According to r²SCAN, tin incorporated on the antimony sublattice (Sn_Sb) (site 1 of 3) in In3Al2As2Sb3 [R3m, no. 160] (dopant: Sn, 16.7%) has a lattice constant a of 4.356 angstrom, a c-axis lattice parameter of 54.70 angstrom, an avg. dopant–NN distance (4 neighbors) of 2.817 angstrom and a relative change in mean atomic volume of -0.389 %. At the r2SCAN+SOC level, a neutral copper vacancy (V_Cu) (site 1 of 2) in TaRhCu2 [I-4m2, no. 119] (36-atom supercell, elemental reference states) (remark: doubtful: it includes the strain energy of another functional's geometry) shows a defect formation energy of 0.88 eV. According to HSE06, Al substituting for Ni in Mg2Ni3B [R-3m] (1 in 12) has a substitution energy E_sub of -0.19 eV. According to HSE06, ScPO3 [R3m] has an elastic stiffness coefficient c44 of 22.24 GPa, a Poisson's ratio (Hill) of 0.370, a polycrystalline P-wave velocity of 6.788 km s⁻¹, an aggregate shear-wave velocity VS of 3.082 km s⁻¹ and an elastic Debye temperature θD of 426.4 K. At the GGA-PBEsol level, a neutral Au vacancy in Ti4AuC2Sb [P-6m2] (32-atom cell) shows a D(E) averaged from about 0.4 eV below to about 0.4 eV above EF of 0.671 states/eV per atom. According to r2SCAN+rVV10, orthorhombic Ca3Mn2O7 [Cmc21, no. 36] (remark: not the ground state) has a calculated largest energy gap near the Fermi level of 1.023 eV and a calculated energy separation between the highest filled and lowest empty states of 1.023 eV. When Ca3Mn2O7 (Cmc21) is measured, the band gap is 1.29 eV (polycrystal, 295 K, diffuse reflectance). According to DD-RSH-CAM, famatinite-type InGa3P4 [I-42m] has a calculated largest energy gap near the Fermi level of 2.204 eV and a calculated energy separation between the highest filled and lowest empty states of 2.204 eV. At the HSE06+BSE level, a 2D form of Mo2Se3Te [P2/m, no. 10] (thickness 1 layer) shows an Eb^exc of the direct-exciton ground state of 0.482 eV and a lowest bright exciton energy of 1.439 eV. At the PBEsol+DMFT level, aluminum incorporated on the silicon sublattice (Al_Si) in MgNiSi [I4/mmm, no. 139] (1 in every 10 substituted) shows a maximum dynamically screened moment of a d shell in the paramagnetic state of 0.065 μ_B and a largest instantaneous d-shell moment m_inst of 0.916 μ_B. At the r2SCAN+rVV10 level, 1T-ZrTe2 [P-3m1] shows a lattice constant a of 3.980 angstrom and a c-axis lattice parameter of 6.736 angstrom. When ZrTe2 (P-3m1) is measured, a = 3.95, c = 6.63 Å (octahedral coordination). At the BLYP level, antimony incorporated on the selenium sublattice (Sb_Se) (site 2 of 3) in a sheet of CuNb2Se6 (1 in every 18 substituted) (remark: doubtful: it includes the strain energy of another functional's geometry) shows a substitution energy E_sub of 1.38 eV. According to GGA-PBEsol, the (100) facet of PtGaSi [P4/nmm, no. 129] (slab thickness = 10.2 Å) has an E_surf of 1.28 J m⁻². According to mBJ, Mg2HgZnSe4 [I-42m] has a calculated largest energy gap near the Fermi level of 2.219 eV and a calculated energy separation between the highest filled and lowest empty states of 2.219 eV. At the HISS level, In4SbTe3 [I4/mmm, no. 139] shows a D(E) averaged from about 0.4 eV below to about 0.4 eV above EF of 0.300 states/eV per atom. At the GGA-PBEsol level, the (110) surface of Ta3W4Mo [P4/mmm] (4.5 Å film) shows a D(E) averaged from about 0.2 eV below to about 0.2 eV above EF of 1.405 states/eV per atom. At the r2SCAN+SOC level, the (110) facet of TiMoGe4 [F222, no. 22] (slab thickness = 8.5 Å) (remark: doubtful: it includes the strain energy of another functional's geometry) shows an E_surf of 1.57 J m⁻².